When BaCdSbH (Pmn21) is calculated with r2SCAN with independent particles and r2SCAN's gap, where absorption reaches 1 per μm (remark: by direct transitions alone, 0.32 eV above the indirect gap), the photon energy at α = 1 × 10⁴ cm⁻¹ is 1.45 eV.

When VCu2KSe4 (Ama2) is calculated with r²SCAN, the formation energy from the elements is -0.82 eV/atom.

We ran r²SCAN on Ta2AgRbO6 (R3m) and found that its ε_s is 180.5.

When Cd2CuMg3Sr3 (P-62m) is calculated with a learned potential, quasi-harmonic to first order, on a structure that the potential relaxed and DFT didn't, the mean linear thermal expansivity at 300 K calculated with a machine-learned force field (MLFF) is 22.9 ×10⁻⁶ K⁻¹, the average Grüneisen parameter at 300 K from a machine-learning potential is 1.50, the thermal pressure coefficient at 300 K from a machine-learning potential is 2.10 MPa/K, the a-axis CTE at 300 K (MLIP) is 21.4 ×10⁻⁶ K⁻¹, the MLIP-predicted axial thermal expansion coefficient α_b at 300 K is 21.4 ×10⁻⁶ K⁻¹ and the MLIP-predicted c-axis CTE at 300 K is 26.0 ×10⁻⁶ K⁻¹.

We ran r²SCAN on Ti4LiSi4 (Pm) and found that its total magnetic moment per atom is 0.00 μB per atom.

We ran HSE on Ca2BN5 (C2/m) and found that its volume per atom is 15.6 Å^3/atom.

When LaCuO3 (Pm-3m) is calculated with r2SCAN+rVV10, the mass density is 7.41 g/cm³, the energy above the lowest-energy combination of other phases is 16 meV atom⁻¹ and the crystal binding energy relative to isolated atoms is 5.71 eV/atom.

When phenakite-type FLiBe is calculated with r²SCAN, the calculated minimum direct band gap is 8.60 eV.

We ran r2SCAN+rVV10 on Mn2Cs3GeCl9 (P6_3/mmc) and found that its effective mass of electrons is 3.53 m_e.

We ran r²SCAN on Sn2ZrO6 (P-31m) and found that its mass density is 6.41 g/cm³, its energy above the lowest-energy combination of other phases is 99 meV atom⁻¹ and its crystal binding energy relative to isolated atoms is 5.64 eV/atom.

We ran r2SCAN+rVV10 on SiClF2 (P-1) and found that its calculated E_P at the smallest direct gap is 2.20 eV.

When SbOCl (antimony oxychloride) (C2/c) is calculated with r2SCAN+rVV10, the volume per atom is 22.0 Å^3/atom. In experiments on SbOCl (P21/c), the volume is 22.66 Å³/atom (diffraction).

When CaCl2 (R-3m) is calculated with r2SCAN+rVV10, the mass density is 2.25 g/cm³ and the crystal binding energy relative to isolated atoms is 4.39 eV/atom. In the lab, CaCl2 (Pnnm) shows a density of 2.15 g/cm³ (given as specific gravity) and a cohesive energy of 296 kcal/mol.

We ran isotropic Eliashberg theory in r2SCAN on CaSiH (Cmcm) and found that its isotropic Migdal–Eliashberg critical temperature is 2.3 K.

We ran DD-r2SCANH on NaLiSiO3 (Cc) and found that its calculated E_gap is 8.89 eV.

When IrLa2I (P6_3/mmc) is calculated with r2SCAN+rVV10, the mass density is 7.87 g/cm³, the energy above the lowest-energy combination of other phases is -96 meV atom⁻¹, the crystal binding energy relative to isolated atoms is 5.61 eV/atom and the DOS(E_F) is 0.33 per eV per atom.

When PbBr2 (lead bromide) (P-3) is calculated with r²SCAN, the total magnetic moment per atom is 0.00 μB per atom.

We ran r2SCAN+rVV10 on CaP2Br2 (P2_1) and found that its calculated minimum direct band gap is 1.06 eV.

When ZrScF7 (Amm2) is calculated with r²SCAN, the total magnetic moment per atom is 0.00 μB per atom.

When ZnRh2Mg (Fm-3m) is calculated with GGA-PBEsol, the electron-phonon resistivity at 300 K along the direction of highest conductivity is 6.63 μΩ-cm, the ratio of the resistivity along the least conductive direction to that along the most conductive is 1.00, the ρ_ph(77 K) from Ziman's resistivity formula is 1.22 μΩ-cm, the relative temperature coefficient of the electron-phonon resistivity, d(ln ρ)/dT, at 300 K is 0.35 % per K, the electron mean free time in the Drude model at 300 K is 16.2 fs and the unscreened plasma energy ħω_p calculated with the PBEsol functional is 6.75 eV.

We ran HSE06, of the electrons alone, at long wavelengths on YAgCs2F6 (Fm-3m) and found that its n_max − n_min is 0.000 and its refraction index is 1.500.

When SbF3 (Pnma) is calculated with HSE06+D3, the total magnetic moment per atom is 0.00 μB per atom.

When AgWO3(OH)·H2O (P2_1) (gap: HSE06, wavelength: 589, thickness: 500) is calculated with an independent-particle absorption spectrum (r2SCAN+rVV10, shifted to HSE06's gap), the calculated energy of the absorption threshold above the fundamental gap is 0.49 eV, the refractive index n (λ = 589 nm) is 2.14 and the Δn(589 nm) is 0.129.

When SnGaKO4 (C2/m) (temperature: 300) is calculated with Boltzmann equation in r2SCAN, the average lattice thermal conductivity at 300 K from the Boltzmann transport equation with r2SCAN is 5.45 W/mK, the κ_lat along the lowest-conductivity axis (T = 300 K, r²SCAN) is 2.20 W/mK, the κ_L,max/κ_L,min (r2SCAN, 300 K) is 3.3, the mean fractional phonon linewidth ⟨Γ/ω⟩ at T = 300 K from r²SCAN is 2.4 % and the wave-like tunneling fraction of the lattice thermal conductivity at 300 K from the Boltzmann transport equation with r2SCAN is 7 %.

We ran vdW-DF-cx on PtPd2Te4 (R-3m) and found that its mass density is 9.45 g/cm³ and its DOS(E_F) is 0.368 per eV per atom.

We ran r²SCAN on epsilon-tricopper antimonide (Pmmn) and found that its volume per atom is 14.6 Å^3/atom.

We ran r²SCAN on CdTlPbSb (P4/nmm) and found that its volume per atom is 30.4 Å^3/atom.

When BiTl3Li (I4mm) is calculated with r2SCAN+rVV10, the mass density is 10.27 g/cm³, the energy above the lowest-energy combination of other phases is 56 meV atom⁻¹, the crystal binding energy relative to isolated atoms is 2.37 eV/atom and the DOS(E_F) is 0.33 per eV per atom.

When rhombohedral aluminum carbide is calculated with time-dependent r2SCAN, the energy of the dominant peak in the electron energy-loss spectrum from time-dependent DFT is 19.6 eV.

We ran GGA-PBE on Cd2CaNa (Fm-3m) and found that its volume per atom is 27.7 Å^3/atom.

When Hg3I (Fdd2) is calculated with r2SCAN+rVV10, the formation energy from the elements is -0.09 eV/atom.

When HfSrCs2O4 (C222_1) is calculated with r²SCAN, the volume per atom is 24.7 Å^3/atom.